Simulation summary

compound & symmetry & case & measured & theory & remark & volume [Å³/atom] \\
\hline
ordered SnS₁.₇₅Se₀.₂₅ & P3m1 & +1.2% biaxial strain parallel to (0001) & - & PET-MAD-S 1.6+D3(BJ) (machine-learned potential) & - & 23.6 \\
TaAlF5 & Immm & - & - & PBE+D3(BJ) & - & 13.5 \\
IrSi & F-43m & - & IrSi (Pnma): volume 13.99 Å³/atom (diffraction) & PET-OMAD-S (machine-learned potential) & - & 18.6 \\
fcc titanium & - & - & Ti (P63/mmc): volume 17.64 Å³/atom (diffraction) & GFN1-xTB (tight binding) & - & 18.3 \\
Sr₂ZrSnO₆ & P4/mcc & - & - & PBE & - & 13.9 \\
PtNi₃Ge₂Si₂ & Pm & +0.75% biaxial strain parallel to (001) & - & PBE & - & 13.9 \\
ordered InP₀.₅Sb₀.₅ & R3m & - & - & MACE-MPA-0 (machine-learned potential) & - & 31.2 \\
ZrSnS4 & P-3m1 & - & - & LDA & - & 21.3 \\
CuZr & Pm3̄m & -3% biaxial strain parallel to (111) & - & PBE & - & 17.0 \\
CaMnO₂ & C2/m & - & - & PET-OMat-S (machine-learned potential) & - & 12.7 \\
cadmium sulfide & P6₃mc & uniaxial [0001] strain of -0.75% & unstrained CdS (F-43m): volume 24.81 Å³/atom (diffraction) & Stillinger-Weber (force field) & - & 24.7 \\
WRu₂ & P3̄m1 & - & - & r2SCAN & - & 14.6 \\
In₂GaAlO₆ & Cm & - & - & SevenNet-l3i5+D3(BJ) (machine-learned potential) & - & 11.9 \\
TiTaRu₂ & Fm3̄m & - & - & PBE & - & 15.3 \\
TiCo & Pm3̄m & - & - & PBEsol & doubtful & 12.6 \\
Zn₃P₂O₈ & C2/c & uniaxial [010] strain of +0.8% & unstrained Zn3P2O8 (C2/c): volume 12.80 Å³/atom (diffraction) & PET-OMat-S (machine-learned potential) & - & 13.7 \\
ordered CdSe₀.₄Te₀.₆ & I4̄m2 & under 3 GPa pressure & - & PBE & - & 31.4 \\
Zn₃InScO₆ & R3m & - & - & PBEsol & - & 12.5 \\
ordered Mg₀.₅Hg₀.₅S & R3m & -1.2% biaxial strain parallel to (0001) & - & LDA & - & 23.0 \\
TiSn₃S₈ & R3̄m & - & - & PBE & - & 23.5 \\
ordered Ta₀.₅Nb₀.₅P & P6̄m2 & - & - & PBE & - & 16.0 \\
Pt₃Zn₃Sb₂ & Pmm2 & under 8 GPa pressure & - & PBEsol & - & 16.0 \\
Pd5B & I4/mmm & +2.4% uniaxial strain along [110] & - & r2SCAN+rVV10 & - & 14.0 \\
ordered Al₀.₅In₁.₅O₃ & R3̄ & ordered R3 structure with 12% unlike-atom pairs & - & SevenNet-0 (machine-learned potential) & - & 12.1 \\
LaYLu₂O₆ & P3̄m1 & - & - & SevenNet-0 (machine-learned potential) & - & 15.6 \\
SrTiO3 & P63/mmc & -1% uniaxial strain along [1-100] & unstrained SrTiO3 (Pm-3m): volume 11.91 Å³/atom (diffraction) & PBEsol & - & 12.1 \\
GaAl2P3 & I-4m2 & +1% biaxial strain in the (100) plane & - & LDA & - & 20.4 \\
AuAg₃Sn₄ & C2/m & - & - & MACE-MPA-0 (machine-learned potential) & - & 24.1 \\
SrMg2Bi2 & P-3m1 & - & - & PBE & - & 32.7 \\
MnZn3 & Pm-3m & - & volume 14.38 Å³/atom (diffraction) & BLYP & not the ground state & 14.1 \\
CoFePt2Ni4 & Pmmm & - & - & LDA & - & 11.5 \\
CdCuO₂ & P4/mmm & - & - & PBE+D3(BJ) & - & 11.7 \\